According to MVS, Rb$_2$GeF$_4$Br$_2$ in No. 139 has a computed smallest direct gap of 5.177 eV.
According to DD-RSH-CAM, Sn2ZrF8 in C2/m (+2.4% biaxial strain in the (001) plane, other dimensions held) has a computed smallest direct gap of 7.210 eV.
When LaSeF (P4/nmm) is measured, the band gap is 2.2 eV. According to hybrid DFT (HSE06), LaSeF in No. 186 has a computed smallest direct gap of 3.823 eV.
At the DFT (PBEsol) level, Al$_3$PAs$_2$ in No. 156 (at p = 1.5 GPa) shows a computed smallest direct gap of 2.201 eV.
According to hybrid DFT (HSE06), GaCu$_2$BS$_4$ in No. 82 has a computed smallest direct gap of 3.099 eV.
At the optB86b-vdW level, GaBa$_3$N$_3$ in No. 176 shows a computed smallest direct gap of 0.431 eV.
At the hybrid DFT (HSE06) level, Li$_5$KH$_4$At$_2$ in No. 21 shows a computed smallest direct gap of 4.308 eV.
According to hybrid DFT (HSE06), HfTlS$_2$Cl in No. 11 (+1.5% uniaxial deformation along [010]) has a computed smallest direct gap of 2.249 eV.
According to B1WC, ZnMg$_2$O$_3$ in No. 9 has a computed smallest direct gap of 3.873 eV.
In experiments on TiMgO3 (geikielite, R-3), the band gap is 3.7 eV. According to hybrid DFT (HSE06), TiMgO$_3$ perovskite in No. 62 has a computed smallest direct gap of 4.045 eV.
According to GW (G0W0 from HSE06), TlCdCsCl$_6$ in No. 149 has a computed smallest direct gap of 5.351 eV.
At the DD-RSH-CAM level, Al$_2$AgNaS$_4$ in No. 82 shows a computed smallest direct gap of 4.682 eV.